Computed values

Within PBE, Pt2Si3 in P6_3/mmc (+0.8% isotropic strain within the (0001) plane) (remark: without LO-TO splitting) is found to have a highest optical phonon frequency at Γ of 323 cm^-1.
AlN in F-43m was studied in PBE (remark: without LO-TO splitting), where its highest optical phonon frequency at Γ equals 636 cm^-1. Experimentally, AlN (F-43m) has a highest zone-centre phonon of 646 cm⁻¹ (film, infrared spectroscopic ellipsometry).
Within PBE, CaCd2As2 in P-3m1 (-1.5% isotropic strain within the (0001) plane) (remark: without LO-TO splitting) is found to have a highest optical phonon frequency at Γ of 182 cm^-1.
Al3InN4 in Pm-3m (-3% uniaxial strain along [110], other dimensions held) was studied in PET-OMat-S (machine-learned potential) (remark: without LO-TO splitting), where its highest optical phonon frequency at Γ equals 787 cm^-1.
rock-salt InN in Fm-3m was studied in r2SCAN (remark: doubtful; without LO-TO splitting), where its highest optical phonon frequency at Γ equals 289 cm^-1. As measured, InN (F-43m) has a highest zone-centre phonon of 457 cm⁻¹ (film, Raman scattering).
Ga3Al3As5Sb in P3m1 was studied in PET-OMat-S (machine-learned potential) (remark: without LO-TO splitting), where its highest optical phonon frequency at Γ equals 357 cm^-1.
boron antimonide in F-43m was studied in r2SCAN (remark: without LO-TO splitting), where its highest optical phonon frequency at Γ equals 598 cm^-1.
Within PET-OMat-S (machine-learned potential), AlB2-type HfB2 in P6/mmm (remark: without LO-TO splitting) is found to have a highest optical phonon frequency at Γ of 788 cm^-1.
Within PET-OMat-S (machine-learned potential), Cs2CoAsI in Ima2 (remark: without LO-TO splitting) is found to have a highest optical phonon frequency at Γ of 248 cm^-1.
Within PBE, rutile ZnF2 in P42/mnm (remark: without LO-TO splitting) is found to have a highest optical phonon frequency at Γ of 483 cm^-1. Measurements on ZnF2 (P42/mnm) find a highest zone-centre phonon of 522 cm⁻¹ (rutile, B2g Raman).
SnSi5C6 in P31m was studied in GFN1-xTB (tight binding) (remark: without LO-TO splitting), where its highest optical phonon frequency at Γ equals 805 cm^-1.
copper indium sulfide in Pmn2_1 was studied in PET-MAD-S 1.6 (machine-learned potential) (remark: without LO-TO splitting), where its highest optical phonon frequency at Γ equals 355 cm^-1. In experiments on CuInS2 (I-42d), the highest zone-centre phonon is 328 cm⁻¹ (infrared spectroscopy).